At the vdW-DF3-opt2 level, 6R-TaSe2 (ε_[11-20] = +1%, uniaxial) shows an electronic DOS in a window of about ±0.2 eV centered on the Fermi energy of 0.641 states/eV per atom.
According to r2SCAN+D3(BJ), C5H7F2N5 (Pnma) has a calculated electronic band gap of 3.61 eV.
At the r2SCAN+rVV10 level, CaSnI4 (C2/m) shows a lowest q = 0 optical phonon frequency ν_opt (minus sign if imaginary) of 33.47 cm-1.
According to DFT-PBEsol, wurtzite GeC ((0001) in-plane biaxial strain of -2.25%) (remark: without LO-TO splitting) has a highest phonon wavenumber at q = 0 (without LO–TO splitting) of 774 cm-1.
According to DFT-PBEsol, VNi5Cu2 (I4/mmm) (-1.2% biaxial strain in the (001) plane) has a cell volume per atom of 10.7 A^3/atom.
At the DFT (r2SCAN) level, Ni3SbI3 (Pm) (in the Zn3SbI3 lattice) shows an electronic DOS in a window of about ±0.2 eV centered on the Fermi energy of 0.693 states/eV per atom, a spin polarization ratio near the Fermi energy of -12.74 % and a maximum local spin moment of 1.183 Bohr magnetons.
According to DFT (r2SCAN), VW4Ge3 (I4/mcm) ((001) in-plane biaxial strain of +0.75%) (remark: doubtful: the average over energy may be far from the value at the Fermi level itself, and can even change the other way) has an electronic DOS in a window of about ±0.4 eV centered on the Fermi energy of 0.496 states/eV per atom.
According to DFT-PBEsol, MgIr2Sn2 (P-3m1) has an electronic DOS in a window of about ±0.2 eV centered on the Fermi energy of 0.403 states/eV per atom, a modulus of rigidity (Hill average) of 57.10 GPa, an E_VRH of 150.7 GPa, a second-order elastic constant C11 of 198.5 GPa, a second-order elastic constant C12 of 99.19 GPa and a second-order elastic constant C13 of 95.37 GPa.
At the DFT (LDA) level, C5FeS5 (C2/c) (at 2 GPa) shows a calculated electronic band gap of 1.62 eV.
According to hybrid DFT (HSE06), Heusler FeCo2Ga has an electronic DOS in a window of about ±0.2 eV centered on the Fermi energy of 0.720 states/eV per atom, a spin polarization ratio near the Fermi energy of -65.17 %, a maximum local spin moment of 3.217 Bohr magnetons, a polycrystalline Poisson's ratio ν (Hill average) of 0.230, a polycrystalline longitudinal sound velocity of 4.688 km/s and a polycrystalline transverse sound velocity of 2.778 km/s.
According to DFT-PBEsol, In2Sc3Ga2P7 (I4mm) has a cell volume per atom of 18.6 A^3/atom.
At the optB88-vdW level, C6H6IP (P21/m) shows a harmonic average of the effective mass of holes over crystal directions of 3.061 mₑ.
According to DFT (r2SCAN), Hf2ZrGeO8 (I-42m) has a calculated min. direct gap of 4.887 eV.
At the SG4 level, Li7Nb12N24 (P-1) (in the Li7Nb12O24 lattice) shows an electronic DOS in a window of about ±0.4 eV centered on the Fermi energy of 0.265 states/eV per atom.
At the optPBE-vdW level, LiSeAsO (Cm) shows an electron effective mass m* of 0.17 mₑ.
According to PBEsol+DMFT, TaVGe (I4/mmm) has a largest screened d-shell local moment in the paramagnetic phase of 0.135 Bohr magnetons, a largest instantaneous d-electron local moment of 1.802 Bohr magnetons and an effective mass enhancement of 1.125.
According to DFT (r2SCAN), GaAl2B2Sb5 (R3m) (4 GPa) has a calculated electronic band gap of 0.00 eV.
According to PBEsol+D3(BJ), Sr3Al2O6 (I4/mmm) (+2.4% (100) biaxial strain, out-of-plane dimension fixed) has an electron effective mass m* of 0.49 mₑ.
At the DFT (r2SCAN) level, Au5Pt (P-62m) shows an electronic DOS in a window of about ±0.2 eV centered on the Fermi energy of 0.309 states/eV per atom, a modulus of rigidity (Hill average) of 27.48 GPa, an E_VRH of 78.17 GPa, a second-order elastic constant C11 of 217.8 GPa, a second-order elastic constant C12 of 164.6 GPa and a second-order elastic constant C13 of 133.1 GPa.
At the DFT-PBEsol level, WC2 (R-3m) shows a B_0 of 403 GPa.
According to DFT-PBEsol, TiCr5Ge2 (P-4m2) (at 12 GPa) has a cell volume per atom of 11.5 A^3/atom.
According to r2SCAN+rVV10, SnW2O8 (P-3m1) has a harmonic average of the effective mass of holes over crystal directions of 2.717 mₑ.
Measurements on unstrained Cu2ZnGeS4 (I-4) find a refractive index of 2.65 (at 886 nm, variable-angle spectroscopic ellipsometry). At the DFT (r2SCAN) level, stannite Cu2ZnGeS4 (I-42m) (+1.5% shear strain between [001] and [100]) shows a threshold energy for strong absorption (10 per micrometer) of 1.855 eV, a reflectance (589 nm) of 26.41 %, a RI at 589 nm of 2.972, an imaginary refractive index (589 nm) of 0.615, a RI at 193 nm of 2.429 and an imaginary refractive index (193 nm) of 1.554.
At the DFT (r2SCAN) level, MgLuPd4In2 (R-3m) shows a formation energy from the elements of -0.79 eV atom⁻¹.